Calculated properties

With HSE06 hybrid DFT, we obtain for Zn2SrO3 (Cmc2_1) a calculated smallest direct gap of 3.31 eV, a calculated Eg (with SOC) of 3.31 eV, a ρ_calc of 5.16 g cm⁻³ and a formation energy with respect to competing phases of 7 meV/atom.

With HSE06 hybrid DFT, we obtain for Cd3SbBr2Cl (Pm) a calculated smallest direct gap of 1.44 eV.

With r²SCAN+rVV10, we obtain for wurtzite CdSe a calculated smallest direct gap of 1.09 eV. Experimentally, it has a band gap of 1.7 eV (300 K).

Calculations on SnSr2O4 (Pbam) with HSE06 hybrid DFT yield a calculated smallest direct gap of 4.21 eV and a calculated Eg (with SOC) of 4.13 eV. In the lab, SnSr2O4 (Cmce) shows an optical gap of 4.6 eV (roughly, at an unstated temperature, by optical absorption).

With r²SCANh, we obtain for Ti2La3LiO9 (P2_1/c) a calculated smallest direct gap of 4.11 eV, a calculated Eg (with SOC) of 4.11 eV, a ρ_calc of 6.05 g cm⁻³ and a formation energy with respect to competing phases of -4 meV/atom.

With HSE06 hybrid DFT, we obtain for MoYB4 (Pbam) a calculated smallest direct gap of 0.63 eV, a ρ_calc of 6.04 g cm⁻³ and a formation energy with respect to competing phases of -52 meV/atom. As measured, it has a band gap of 0.28 eV (resistivity vs temperature).

With r²SCANh, we obtain for WBa2O5 (Pnma) a calculated smallest direct gap of 4.17 eV, a calculated Eg (with SOC) of 4.08 eV, a ρ_calc of 7.33 g cm⁻³ and a formation energy with respect to competing phases of -8 meV/atom. Experimentally, it has a band gap of 3.9 eV (powder, UV-vis diffuse reflectance).

Calculations on ilmenite-type SnMgO3 with HSE06 hybrid DFT yield a calculated smallest direct gap of 4.82 eV, a calculated Eg (with SOC) of 4.59 eV, a ρ_calc of 5.64 g cm⁻³ and a formation energy with respect to competing phases of 15 meV/atom. Measurements on SnMgO3 (phase not stated) find an optical gap of 3.38 eV (film, direct allowed, spray-deposited from 1:1 Mg:Sn solution, annealed at 500 C, Tauc plot).